Calculated properties

At the DFT (PBE) level, delafossite copper aluminum oxide (space group R-3m) shows a bulk modulus B of 169 GPa. Experimentally, CuAlO2 (R-3m) has a bulk modulus of 200 GPa (high-pressure X-ray diffraction).
According to PET-MAD-S 1.6 (machine-learned potential), LaScInN3 (space group I4mm) has a bulk modulus B of 135 GPa.
According to DFT (PBEsol), RuPd (space group P4/mmm) has a bulk modulus B of 273 GPa.
According to DFT (PBEsol), TaWMoC2 (space group R3m) has a bulk modulus B of 313 GPa.
According to DFT (PBEsol), ScAlN2 (space group R3m) (+0.8% axial strain in the [1-100] direction) has a bulk modulus B of 164 GPa.
According to DFT (PBEsol), wurtzite zinc sulfide (space group P63mc) has a bulk modulus B of 79 GPa. When it is measured, the bulk modulus is 76 GPa (single crystal).
According to DFT (PBEsol), Li2MgIn (space group Fm-3m) has a bulk modulus B of 33 GPa.
According to DFT (PBEsol), SrGa4 (space group I4/mmm) has a bulk modulus B of 58 GPa.
At the PET-MAD-S 1.6+D3(BJ) (machine-learned potential) level, zinc germanium nitride (space group R-3m) shows a bulk modulus B of 226 GPa.
According to DFT (PBEsol), magnesium metagermanate (space group R-3c) has a bulk modulus B of 106 GPa. When MgGeO3 (R-3) is measured, the bulk modulus is 180 GPa (single crystal, high-pressure single-crystal X-ray diffraction).
According to PET-OMAD-S (machine-learned potential), calcium magnesium nitride (space group P-3m1) has a bulk modulus B of 109 GPa.
According to DFT (PBEsol), pyrite FeS2 (space group Pa-3) (at 20 GPa) has a bulk modulus B of 273 GPa. As measured, FeS2 (pyrite, Pa-3) at ambient pressure has a bulk modulus of 142.7 GPa (single crystal, 298 K, adiabatic).